HSE06 run on FrRb2PtO4 (Immm) finished: calculated least direct gap = 2.22 eV
HSE06 run on Hg1 I6 Mg1 U1 (P312) finished: calculated least direct gap = 1.44 eV
HSE06 run on Sr3CrO5 (I4/mcm) finished: calculated least direct gap = 3.50 eV
HSE06 run on CsCO (I4/mmm) finished: calculated least direct gap = 3.68 eV, calculated band gap with spin-orbit coupling = 3.66 eV
HSE06 run on Ba3 Mo1 O9 Y2 (P-3m1) finished: calculated least direct gap = 3.24 eV, calculated band gap with spin-orbit coupling = 3.15 eV
HSE06 run on Am1 Cl6 La1 (P-6) finished: calculated least direct gap = 2.89 eV
HSE06 run on Cl3 Co1 Cu1 (C2/m) finished: calculated least direct gap = 2.76 eV
r²SCAN+rVV10 run on Ce2 Cs2 S5 (Cmce) finished: calculated least direct gap = 0.71 eV
HSE06 run on B2 Ca2 Co1 O6 (C2/m) finished: calculated least direct gap = 4.79 eV
HSE06 run on Ir1 Mg1 Sc1 (I4mm) finished: calculated least direct gap = 0.24 eV, calculated band gap with spin-orbit coupling = 0.06 eV, calculated least direct gap with spin-orbit coupling = 0.14 eV
GW (G0W0 from r²SCAN) run on Ruddlesden-Popper strontium orthotitanate (I4/mmm) finished: calculated least direct gap = 4.30 eV, quasiparticle weight at valence top = 0.74, quasiparticle weight at conduction bottom = 0.76, calculated band gap with spin-orbit coupling = 4.01 eV, calculated least direct gap with spin-orbit coupling = 4.29 eV; vs measured: optical gap 3.46 eV (from a Tauc plot for an indirect gap, at an unstated temperature, by diffuse reflectance, on a powder)
HSE06 run on Li2 O4 Pd1 Rb2 (C2/m) finished: calculated least direct gap = 2.73 eV, calculated band gap with spin-orbit coupling = 2.41 eV
HSE06 run on Cl6 Cs1 Pu1 (C2/m) finished: calculated least direct gap = 2.13 eV
HSE06 run on SmAsTe (Pnma) (remark: 4f levels left out) finished: calculated least direct gap = 0.52 eV, calculated band gap with spin-orbit coupling = 0.44 eV, calculated least direct gap with spin-orbit coupling = 0.48 eV
r²SCAN+rVV10 run on NH4(C2HO4)(C2H2O4)·2H2O (P-1) finished: calculated least direct gap = 3.66 eV; vs measured: optical gap 4.01 eV
HSE06 run on F5 Sc1 Sn1 (C2/c) finished: calculated least direct gap = 4.83 eV, calculated band gap with spin-orbit coupling = 4.78 eV, calculated least direct gap with spin-orbit coupling = 4.80 eV